1. cubic strontium difluoride, under an applied pressure of 3 GPa: PET-OMAD-S (machine-learned potential) bulk modulus K 83 GPa; vs experiment: SrF2 (fluorite, Fm-3m) at ambient pressure: bulk modulus = 69.44 GPa (295 K, isothermal, ultrasonic pulse)
2. Pt (platinum): r2SCAN bulk modulus K 273 GPa; vs experiment: bulk modulus = 282.7 GPa (298 K)
3. Rh (metallic rhodium), under an applied pressure of 10 GPa: PET-OMAD-S (machine-learned potential) bulk modulus K 357 GPa; vs experiment: Rh (fcc, Fm-3m) at ambient pressure: bulk modulus = 270.5 GPa
4. cubic AgCuSn (F-43m): r2SCAN bulk modulus K 88 GPa
5. rhombohedral ordered AlP0.75As0.25 (R3m): PBEsol bulk modulus K 83 GPa
6. rock-salt lithium hydride, under an applied pressure of 10 GPa: LDA bulk modulus K 72 GPa; vs experiment: LiH (NaCl structure, Fm-3m) at ambient pressure: bulk modulus = 35.7 GPa
7. cubic Be5Co (F-43m): LDA bulk modulus K 164 GPa
8. Ca2NCl (R-3m): PET-OMAD-S (machine-learned potential) bulk modulus K 62 GPa
9. antifluorite dilithium telluride: PBEsol bulk modulus K 28 GPa
10. Heusler HfPd2Al (Fm-3m), at 8 GPa: PET-OMAD-S (machine-learned potential) bulk modulus K 194 GPa
11. tetragonal Ca3BN3 (P4/mmm), (001)-plane biaxial strain: -1.2%: PBEsol bulk modulus K 94 GPa
12. CdTe (cadmium(II) telluride): LDA bulk modulus K 45 GPa; vs experiment: bulk modulus = 42 GPa (cubic ZnS type, mean cation polyhedral modulus, equals crystal's by symmetry)
13. AlSb (aluminium antimonide): PBEsol bulk modulus K 54 GPa; vs experiment: bulk modulus = 59.2 GPa
14. tetragonal Al2NP (P-4m2): LDA bulk modulus K 130 GPa
15. tetragonal platinum monosulfide, uniaxial strain ∥ [001]: -0.75%: PBEsol bulk modulus K 152 GPa
16. tetragonal HfMoSi4 (P4/mmm): PBEsol bulk modulus K 176 GPa
17. chalcopyrite copper aluminum sulfide: PBEsol bulk modulus K 91 GPa; vs experiment: bulk modulus = 99 GPa (300 K, X-ray diffraction under pressure)
18. tetragonal ordered Mg0.5Hg0.5S (P-4m2), (001)-plane biaxial strain: -1%: PBEsol bulk modulus K 60 GPa
19. orthorhombic Ta3VC4 (Cmmm): SevenNet-l3i5 (machine-learned potential) bulk modulus K 317 GPa
20. AuCuAl2 (P2/m): PBE bulk modulus K 106 GPa
21. InAl2P2As (P3m1): PET-MAD-S 1.6 (machine-learned potential) bulk modulus K 70 GPa
22. tetragonal BPSe4 (I-4): LDA bulk modulus K 35 GPa
23. cubic lutetium dihydride: PET-OMat-S (machine-learned potential) bulk modulus K 88 GPa
24. alpha-MgH2 (P42/mnm), -1% uniaxial strain along [110]: PBEsol bulk modulus K 53 GPa; vs experiment: unstrained MgH2 (TiO2 type, P42/mnm): bulk modulus = 45 GPa